Task: estimate the TM result for BiPd4Mn4Sb3 in P-43m, No. 215.
Answer: net spin moment 1.4 Bohr magnetons per atom

Q: What does GGA-PBEsol give for HfBaAs2O8 in C2/m, No. 12 (remark: without LO-TO splitting)?
A: The highest-frequency Γ mode without LO–TO splitting is 931 cm⁻¹.

Task: estimate the r2SCAN50 result for SrPbO3 in I4/mcm.
Answer: calculated energy gap 3.7 eV
Measurements on SrPbO3 (Pnma) find a band gap of 1.76 eV (optical).

Q: What does PET-OMat-S (machine-learned potential) give for Zn3AuCu2La3Mg3 in Imm2, No. 44?
A: The bulk modulus is 58 GPa.

Q: What does PBEsol+D3(BJ) give for AlCd2NO2 in Cmc2_1, No. 36?
A: The ΔHf is -1.2 eV per atom.

Task: estimate the PET-OMat-S (machine-learned potential) result for WV4Hf in F-43m, No. 216.
Answer: lowest zone-centre optic mode frequency (negative when imaginary) 137.8 cm⁻¹

Task: estimate the r2SCAN meta-GGA result for LaSc5O9 in Cm (-0.8% uniaxial strain along [010]) (remark: without LO-TO splitting).
Answer: highest-frequency Γ mode without LO–TO splitting 678 cm⁻¹

Task: estimate the r2SCAN meta-GGA result for TiNb3TaN5 in P3m1, No. 156.
Answer: DOS within ~0.2 eV of EF 0.281 states/eV per atom

Task: estimate the optPBE-vdW result for chalcopyrite ZnSnAs2 in I-42d (+1% biaxial strain in the (001) plane) (remark: without LO-TO splitting).
Answer: highest-frequency Γ mode without LO–TO splitting 216 cm⁻¹

Q: What does r2SCAN meta-GGA give for IrPTe in P2_13, No. 198?
A: The ΔHf is -0.6 eV per atom.

Q: What does DD-RSH-CAM+SOC give for Ag2La2Sr2SeS5 in Cm, No. 8?
A: The calculated energy gap is 2.4 eV.

Q: What does Stillinger-Weber (force field) give for Hg2Cd4TeSSe4 in Cm?
A: The transverse wave speed cT in a polycrystalline solid is 1.979 km/s and the Debye temperature from elastic wave velocities is 215.6 K.

Task: estimate the HSE06+D3(BJ) result for BeZnI3Br in P1.
Answer: cell volume per atom 33 A^3/atom

Q: What does MACE-MPA-0 (machine-learned potential) give for Al2Ru5Ta2Ti in P4/mmm, No. 123?
A: The cell volume per atom is 15 A^3/atom.

Task: estimate the revTPSS result for NaO3 in Imm2.
Answer: DOS within ~0.2 eV of EF 0.343 states/eV per atom and Fermi-surface average of vF 2.193 10⁵ m/s

Task: estimate the PET-MAD-S 1.6 (machine-learned potential) result for NaLiSnF6 in P312.
Answer: Voigt–Reuss–Hill shear modulus 29.39 GPa, E_Hill 74.86 GPa, C11 82.28 GPa, C12 32.85 GPa, C13 42.99 GPa and C33 98.93 GPa

Q: What does PET-MAD-S 1.6 (machine-learned potential) give for In6ZrLi in P4/mmm, No. 123 (remark: without LO-TO splitting)?
A: The highest-frequency Γ mode without LO–TO splitting is 243 cm⁻¹.

Task: estimate the GGA-PBEsol result for tetragonal calcium tungstate (-0.75% isotropic strain within the (001) plane).
Answer: elastic strain energy 0.823 meV per atom and avg. in-plane stress (+ = tension) -1.397 GPa

Q: What does r2SCANh give for CuPt-type GaInP2?
A: The calculated smallest direct gap is 1.587 eV.
In the lab, it shows a band gap of 1.8 eV (spontaneously ordered sample, approximate value).

Q: What does optB88-vdW give for W3Mo2N5 in P-6m2, No. 187?
A: The DOS within ~0.2 eV of EF is 0.586 states/eV per atom.

Task: estimate the GGA-PBEsol result for MnTi4Hf in C2/m, No. 12 (-2.4% isotropic strain within the (001) plane).
Answer: cell volume per atom 16 A^3/atom

Q: What does GGA-PBEsol give for ZnHgCd2S4 in R3m, No. 160 (+3% uniaxial deformation along [1-100])?
A: The lowest zone-centre optic mode frequency (negative when imaginary) is 25.85 cm⁻¹.

Task: estimate the GGA-PBEsol result for LiRh2Ti in P4/mmm, No. 123 (at the lattice parameters of TiRh2Zn).
Answer: electrical resistivity at 300 K 7 uOhm cm

Task: estimate the AM05 result for Hg4SeS3 in P-43m, No. 215 (remark: doubtful: it includes the strain energy of another functional's geometry).
Answer: alloy formation enthalpy from the F-43m parent compounds HgSe and HgS 4.030 meV per atom